Q: What does PET-OMat-S (machine-learned potential) give for EuAu (No. 63) (-0.8% (001) biaxial strain)?
A: The cell volume per atom is 27.7 Å^3/atom.

Task: estimate the DFT (PBEsol) result for Rh4InAl3 (No. 123) (-2% (001) biaxial strain).
Answer: cell volume per atom 13.8 Å^3/atom

Q: What does MACE-MPA-0 (machine-learned potential) give for Mg2V3O8 (No. 12)?
A: The cell volume per atom is 11.1 Å^3/atom.

Q: What does DFT (r2SCAN) give for Fe2Au5Si (No. 55) (remark: not the ground state)?
A: The cell volume per atom is 16.1 Å^3/atom.

Task: estimate the DFT-LDA result for Al2Cu (P-3m1).
Answer: cell volume per atom 14.0 Å^3/atom
When Al2Cu (I4/mcm) is measured, the volume is 14.96 Å³/atom (diffraction).

Q: What does CHGNet 0.3.0 (machine-learned potential) give for MgBe2Zn2S5 (No. 160) (R3m site ordering, fraction of unlike pairs = 30%)?
A: The cell volume per atom is 18.3 Å^3/atom.

Q: What does SevenNet-0 (machine-learned potential) give for Ta2WCo5 (Pmmm)?
A: The cell volume per atom is 12.8 Å^3/atom.

Q: What does rVV10 give for UFe6Ge6 (No. 191) (remark: doubtful)?
A: The cell volume per atom is 14.5 Å^3/atom.

Task: estimate the SevenNet-l3i5 (machine-learned potential) result for Cs2CdSnTeSe3 (No. 4).
Answer: cell volume per atom 37.9 Å^3/atom

Q: What does DFT-LDA give for Au5In2Sn2 (No. 164) (remark: doubtful: it relaxed to a cell whose proportions differ from the given one's by over 8%)?
A: The cell volume per atom is 20.5 Å^3/atom.

Q: What does DFT (PBEsol) give for Pd2Si5GeP4 (No. 1) (uniaxial strain ∥ [010]: -4.5%)?
A: The cell volume per atom is 16.8 Å^3/atom.

Q: What does PET-OMat-S+D3(BJ) (machine-learned potential) give for Ga4P3As (No. 160)?
A: The cell volume per atom is 20.8 Å^3/atom.

Q: What does rev-vdW-DF2 give for TaSiAs (No. 151)?
A: The cell volume per atom is 15.7 Å^3/atom.
In experiments on TaSiAs (P4/nmm), the volume is 16.03 Å³/atom (diffraction).

Task: estimate the DFT (PBEsol) result for Na2BaSrB2O6 (No. 12) (C2/m site ordering, fraction of unlike pairs = 40%).
Answer: cell volume per atom 12.8 Å^3/atom

Task: estimate the DFT (PBEsol) result for MgZn4O5 (No. 71) (+1% (001) biaxial strain).
Answer: cell volume per atom 9.8 Å^3/atom

Q: What does r²SCAN+D4 give for C5H10N2O7P2 (No. 2) (under an applied pressure of 2 GPa)?
A: The cell volume per atom is 8.3 Å^3/atom.
Measurements on C5H10N2O7P2 (P-1) at ambient pressure find a volume of 9.14 Å³/atom (298 K, diffraction).